Simulation summary

r²SCAN gives LiAgSnCl6 (space group P-31c) an average Li Bader charge of 0.91 e, an average Ag Bader charge of 0.69 e, an average Sn Bader charge of 2.13 e and an average Cl Bader charge of -0.62 e.
r2SCAN+rVV10 gives Cs2Pb2PaS6 (space group C2/m) a mean Bader basin volume V_Bader of Cs of 37.8 Å3, a mean Bader basin volume V_Bader of Pb of 23.6 Å3, a mean Bader basin volume V_Bader of Pa of 18.8 Å3 and a mean Bader basin volume V_Bader of S of 32.6 Å3.
r²SCAN predicts that BaAu₆Ga (space group R-3m) has a 4p orbital population per Ga atom (occupied states) of 2.5 and an occupied Ga 4p band center relative to the Fermi level of -3.83 eV.
r²SCAN gives TlCd₂PaO₆ (space group R3) a computed lowest direct bandgap of 2.38 eV and a computed SOC-corrected band gap of 1.90 eV.
r2SCAN+U gives NaCoF₃ (space group Cmcm) an average volume per atom of 11 Å³ per atom. Experimentally, NaCoF3 (Pnma) has a volume of 11.83 Å³/atom (293 K, diffraction).
r²SCAN predicts that Zr₈C₃N₄ (space group C2/m) has a computed VBM–CBM gap of 0.0 eV.
r²SCAN gives Sc₄Rh₁₂P (space group Im-3m) an ε2 at 0.5 eV excluding the intraband (Drude) term of 87, an ε2 at 0.75 eV excluding the intraband (Drude) term of 62, an ε2 at 1 eV excluding the intraband (Drude) term of 57, an ε2 at 1.25 eV excluding the intraband (Drude) term of 37, an ε2 at 1.5 eV excluding the intraband (Drude) term of 28 and an ε2 at 2 eV excluding the intraband (Drude) term of 20.
r²SCAN gives Gd₃InN (space group Pm-3m) a 5p orbital population per In atom (occupied states) of 2.5, an occupied In 5p band center relative to the Fermi level of -1.60 eV, a 2p orbital population per N atom (occupied states) of 4.0 and an occupied N 2p band center relative to the Fermi level of -3.73 eV.
r²SCAN gives Sc₂AgSn₄ (space group I4/mmm) an electric field gradient Vzz at Sn of 18.6 ×10²¹ V/m² and a (Vxx − Vyy)/Vzz at the Sn site of 0.94.
r2SCAN+rVV10 predicts that C₅H₆BrNO₄S (space group P2₁/c) has an average C Bader charge of -0.03 e, an average H Bader charge of 0.11 e, an average O Bader charge of -0.92 e, an average N Bader charge of 0.48 e, an average S Bader charge of 2.66 e and an average Br Bader charge of 0.04 e.
r²SCAN gives InTaF₆ (space group P1) a VB1–VB2 splitting of 2.90 eV.
r²SCAN gives Y₅Zr (space group Cmmm) an Y 4d projected DOS at the Fermi level (states/eV per Y atom) of 0.71 and a Zr 4d projected DOS at the Fermi level (states/eV per Zr atom) of 1.04.
r²SCAN predicts that HfOsGe (space group P-62m) has a Re εr at 633 nm wavelength of 11 and an imaginary part of the dielectric function at 633 nm of 11.
r²SCAN gives Ba₂SrSi₆ (space group P6/mmm) a 5p orbital population per Ba atom (occupied states) of 6.0, an occupied Ba 5p band center relative to the Fermi level of -13.65 eV, a 3p orbital population per Si atom (occupied states) of 3.3 and an occupied Si 3p band center relative to the Fermi level of -3.75 eV.
r²SCAN predicts that TiRh2Pt5 (space group Pbam) has a 3d orbital population per Ti atom (occupied states) of 2.7, an occupied Ti 3d band center relative to the Fermi level of -2.85 eV, a 4d orbital population per Rh atom (occupied states) of 8.3, an occupied Rh 4d band center relative to the Fermi level of -2.65 eV, a 5d orbital population per Pt atom (occupied states) of 8.9 and an occupied Pt 5d band center relative to the Fermi level of -3.73 eV.
r2SCAN shifted to the HSE06 gap predicts that Tl₂ReF₇ (space group C2/c) has a RI (long-wavelength limit) of 1.76, a high-frequency dielectric constant of 3.11, an index of refraction n for 589 nm light of 1.79, a static electronic birefringence of 0.049, a birefringence Δn at 589 nm of 0.054 and an Abbe number of 38.
r²SCAN predicts that Tm₅Pd₂In₄ (space group Pbam) has a 5d orbital population per Tm atom (occupied states) of 2.0, an occupied Tm 5d band center relative to the Fermi level of -2.34 eV, a 4d orbital population per Pd atom (occupied states) of 9.2, an occupied Pd 4d band center relative to the Fermi level of -3.80 eV, a 5s orbital population per In atom (occupied states) of 1.1 and an occupied In 5s band center relative to the Fermi level of -5.92 eV.
r²SCAN predicts that SrAu₂O₄ (space group I4₁/a) has an average Sr Bader charge of 1.66 e, an average Au Bader charge of 1.14 e and an average O Bader charge of -0.99 e.
r²SCAN predicts that Sc₂NiGa₅ (space group I4/mmm) has a magnitude of the Ni quadrupole coupling constant of 7.65 MHz and a frequency of the uppermost Ni NQR line of 3.83 MHz.
r2SCAN+rVV10 gives LiHg2Br5 (space group P1) an average Li Bader charge of 0.91 e, an average Hg Bader charge of 0.70 e and an average Br Bader charge of -0.46 e.
r2SCAN shifted to the HSE06 gap predicts that Ca₂Al₂SiO₇ (C2AS) (space group P2₁) has an E_onset (direct absorption, α = 1/μm) of 6.53 eV, a computed offset of the absorption onset above the band gap of 0.41 eV, an E_onset (direct absorption, α = 10/μm) of 7.42 eV, a coefficient of direct absorption for 589 nm light of 0.00 per μm and a η_max of an ideal 0.5 μm thick solar cell (direct transitions only) of 0.0 %.
r²SCAN predicts that YMg3Co (space group P21/m) has a formation enthalpy of 0.0 eV per atom.
r²SCAN predicts that CsAu3Si (space group C2/m) has a C_abs/V of a small sphere in water (400–700 nm) of 18 μm²/μm³ and a C_abs/V of a small sphere in water (700–1350 nm) of 7.3 μm²/μm³.
r2SCAN+rVV10 shifted to the HSE06 gap gives K3CdIn3Br8 (space group R-3m) an E_onset (direct absorption, α = 1/μm) of 3.63 eV, a computed offset of the absorption onset above the band gap of 0.10 eV, an E_onset (direct absorption, α = 10/μm) of 4.03 eV, a coefficient of direct absorption for 589 nm light of 0.00 per μm and a η_max of an ideal 0.5 μm thick solar cell (direct transitions only) of 0.7 %.